First-principles data

formula, symmetry, case, theory, remark, result, observed
AgNbO3, Cmcm, -, HSE, -, E_form -1.9 eV per atom, -
Sr2MnSbO6, I4/m, -, r²SCAN+U, -, "maximum local moment m_max 3.34 Bohr magnetons; μ0M 0.37 T; lowest energy among non-FM spin configurations, referenced to FM 8.4 meV per magnetic atom", -
Mg15BeB144N16, R3m, -, HSE, -, calculated band gap 2.3 eV, -
HfRh4In3, P4/mmm, -, r²SCAN+rVV10, -, elastic shear modulus 64 GPa; modulus of elasticity 172 GPa, -
LaPd2P2, I4/mmm, (103) surface plane, the study of adsorption in HSE06 (starting from r²SCAN's structures), -, HSE06 ΔE_ads(H) -0.264 eV; HSE06 adsorption energy of CO -0.47 eV; HSE06 adsorption energy of H relative to that of CO 0.21 eV, -
BaV3O6, Immm, -, r²SCAN, the magnetic order is undecided, net magnetic moment μ 0.4 μB/atom, -
TaMoTe4, Pmn2_1, -, r²SCAN+D4, -, E_form -0.4 eV per atom, -
ErZn12, I4/mmm, (001) surface plane, r²SCAN, -, surface formation energy 1.2 J/m^2, -
zinc oxide, F-43m, -, DD-RSH-CAM with spin-orbit coupling, -, calculated band gap 3.7 eV, band gap 3.27 eV (zinc blende)
Sc3ZrO, Cm, -, r²SCAN+rVV10, 43% if the elements aren't told apart, area fraction of the dominant facet family in the Wulff shape 23 %, -
B1 hafnium carbide, -, (100) surface plane, "learned potential, on a structure that it relaxed and DFT didn't", -, "E_ads of CO (MLIP energy and geometry, no DFT relaxation) -1.07 eV", -
Mn3Ga2O8, C2/m, -, r²SCAN+U, -, E_form -2.0 eV per atom, -
Hf4NiGa, P4/mcc, (101) surface plane, r²SCAN, -, surface formation energy 2.0 J/m^2, -
SrCu2GeS4, P3_221, -, HSE, -, atomic volume 21 Å³ per atom, SrCu2GeS4 (P32): volume 20.81 Å³/atom (diffraction)
V2WRe, Fm-3m, (211) surface, r²SCAN, -, workfunction 4.2 eV, -
Be2Si2As3P, C2, -, r²SCAN, -, net magnetic moment μ 0.0 μB/atom, -
CaAg2Zn3, Cmmm, -, r²SCAN, -, calculated band gap 0.0 eV, -
NaBa4Al2B8O18Cl3, P42nm, -, "r²SCAN+U, at the ground state's structure", -, estimated energy separation from the Ce³⁺ 5d state to the conduction band minimum 1.81 eV, -
Cs2Te3, Cmc21, -, HSE, -, atomic volume 48 Å³ per atom, -
Ca3LaPd4, P4/mmm, -, r²SCAN, -, elastic shear modulus 24 GPa; modulus of elasticity 63 GPa, -
Ca4N2HBr, R-3m, -, HSE, -, calculated minimum direct band gap 3.25 eV; bandgap calculated with spin–orbit coupling (SOC) 3.25 eV, -
Co2AlSi, Fm-3m, -, r²SCAN, -, E_form -0.5 eV per atom, -
Ti8O9, C2/m, (130) surface, r²SCAN, -, workfunction 2.5 eV, -
W2AlSi3, P4mm, -, r²SCAN+rVV10, -, net magnetic moment μ 0.0 μB/atom, -
Sr8HfZr7O24, P-1, (001) surface, r²SCAN, -, surface formation energy 1.2 J/m^2, -
SrGa2As2, P2/m, (210) surface plane, r²SCAN, "on (210), C next to Ga, H to As and Ga", CH4 dissociation barrier relative to the adsorbed molecule at the r2SCAN level 1.94 eV; dissociative adsorption barrier of gas-phase CH4 (r2SCAN) 1.768 eV; r²SCAN transition state energy for dissociative chemisorption of CH4 1.77 eV, -
HgZn3S4, Pmn2_1, Na-for-Zn substitution (Na_Zn), "the study of a defect (r²SCAN, against HSE06's band edges)", -, mid-gap defect formation energy in the most favourable chemical-potential limit 0.67 eV, -
Pt5PbSi, P4/mmm, (112) surface plane, r²SCAN, -, surface formation energy 1.4 J/m^2, -
SrHf15Si16, Cm, -, r²SCAN, -, volumetric mass density 9.60 g/cm³; energy above the convex hull of competing phases 77 meV/atom; crystal binding energy relative to isolated atoms 6.13 eV per atom; total DOS at the Fermi energy 0.28 per eV per atom, -
Ba2ZnGa, P2_1/m, (10-2) surface plane, r²SCAN, -, workfunction 2.3 eV, -
indium gallium zinc oxide, Cmcm, (110) surface plane, r²SCAN, -, ionisation energy 6.6 eV, -
SrPbGeO4, P212121, -, "r²SCAN, harmonic", -, "softest optical mode frequency at the Γ point (r2SCAN, negative for an unstable mode) 46 cm^-1; max. phonon frequency at q = 0 (r2SCAN, without NAC) 790 cm^-1; r2SCAN frequency of the softest cell-doubling mode (imaginary shown as negative) 37 cm^-1; frequency of the leading phonon instability in r²SCAN (negative, 0 if no mode is unstable) 0 cm^-1; highest lattice vibrational frequency from the r2SCAN meta-GGA 799 cm^-1; average phonon frequency (r2SCAN) 305 cm^-1", -